Simulation summary

With DFT-r2SCAN, we obtain for Ba2Nb5O9 in P4/mmm (+1.5% biaxial strain in the (100) plane) a unit-cell parameter c of 12.43 Å, a theoretical density of 6.702 g/cm³, an average distance from each atom to its closest neighbor of 2.171 Å, a shortest O–neighbor distance in the first coordination shell of 1.985 Å, a d$_{max}$ from O to its first coordination shell of 2.213 Å and a perpendicular strain ε$_{⊥}$ along the (100) normal of -0.691 %. Experiment gives unstrained Ba2Nb5O9 (P4/mmm) a = 4.17, c = 12.228 Å (diffraction).